Simulation summary

| compound | space group | system | functional | remark | result | measured |
|---|---|---|---|---|---|---|
| Al4SiC4 | P6_3mc, no. 186 | -3% biaxial strain in the (0001) plane | GGA-PBEsol | - | mean electron mass 0.33 m_e | - |
| barium titanium selenide | I4/mcm, no. 140 | on the lattice of BaZrSe3 | PBEsol+DMFT | - | calculated band gap 0.21 eV | unstrained BaTiSe3 (P31c): band gap 0.2 eV (lowest absorption edge in polarised infrared transmission) |
| Ta2Co3NiSi6 | R3m, no. 160 | at 3 GPa | r2SCAN meta-GGA | - | density of states within about 0.4 eV of the Fermi level 0.324 states/eV per atom | - |
| CrVF6 | R-3, no. 148 | - | DFT-LDA | - | net moment 0.62 μB/atom | - |
| Ti4NiGaN2 | P-6m2, no. 187 | -0.5% uniaxial strain along [1-100] | r2SCAN meta-GGA | - | lattice constant a 2.963 Å; lattice constant c 12.96 Å; density 5.844 g/cm³; mean distance to the nearest neighbour 2.224 Å; shortest distance from Ga to its first shell of neighbours 2.765 Å; longest distance from Ga to its first shell of neighbours 2.978 Å | - |
| 3C-SiC | F-43m | -1% biaxial strain in the (111) plane | AM05 | without LO-TO splitting | top optical phonon 810 cm-1 | unstrained SiC (3C (zinc blende), F-43m): highest zone-centre phonon 797.5 cm⁻¹ (292 K, FTIR reflectance) |
| schneiderhöhnite (Fe4As5O13) | - | - | GGA-PBEsol | not the ground state; doubtful: the cell isn't fully relaxed | net moment 0.86 μB/atom | - |
| cesium monoxide | R-3m, no. 166 | - | rev-vdW-DF2 | - | energy of formation -1.18 eV/atom | Cs2O (hexagonal, R-3m): formation enthalpy -346 kJ/mol (298 K) |
| Sn3GeSe4 | R3m, no. 160 | -0.5% uniaxial strain along [0001] | GGA-PBEsol | - | calculated band gap 0.00 eV | - |
| GaAlTe2 | P-6m2, no. 187 | - | B1WC | - | calculated smallest direct gap 1.775 eV | - |
| Li2SiTeO6 | R3, no. 146 | - | GGA-PBEsol | - | volume 9.9 Å³/atom | - |
| SrOsF6 | R-3, no. 148 | - | GGA-PBEsol | doubtful: the cell is unstable against strain in DFT | elastic constant C11 56.61 GPa; elastic constant C12 34.75 GPa; elastic constant C13 23.56 GPa; elastic constant C33 103.1 GPa; elastic constant C44 -1.46 GPa | - |